Simulation summary

| Compound | Symmetry | Method | Mean atomic volume [Å^3/atom] | expt. |
|---|---|---|---|---|
| lithium gallium selenide | No. 33 | rev-vdW-DF2 | 23.6 | volume = 22.98 Å³/atom (diffraction) |
| USi2 | I41/amd | rev-vdW-DF2 | 17.9 | volume = 18.14 Å³/atom (diffraction) |
| BiAgP<sub>2</sub>Se<sub>6</sub> | No. 148 | HSEsol | 25.8 | volume = 25.30 Å³/atom (293 K, diffraction) |
| phase II cesium nitrate | - | PET-OMat (a learned potential that was trained on PBE), at its own relaxed structure and not DFT's | 19.0 | volume = 17.70 Å³/atom (diffraction) |
| orthorhombic chromium arsenide | - | HSEsol | 16.4 | volume = 15.57 Å³/atom (diffraction) |
| avicennite (thallium(III) oxide) | - | PBE+D3 | 15.3 | volume = 14.62 Å³/atom (diffraction) |
| Ba2GdInTe5 | Cmc21 | r²SCAN0 | 37.2 | volume = 35.32 Å³/atom (153 K, diffraction) |
| AlB2-type yttrium diboride | - | r²SCAN+D3 | 12.0 | volume = 11.98 Å³/atom (diffraction) |
| K3GdF6 | P21/c | HSE06+D3 | 18.5 | - |
| cuprostibite (dicopper antimonide) | - | r²SCANh | 16.1 | volume = 16.28 Å³/atom (diffraction) |
| KCu3S2 | C2/m | SCAN | 17.5 | volume = 18.23 Å³/atom (diffraction) |
| Heusler Co2MnSi | Fm-3m | r²SCAN+D3 | 10.7 | volume = 11.09 Å³/atom (diffraction) |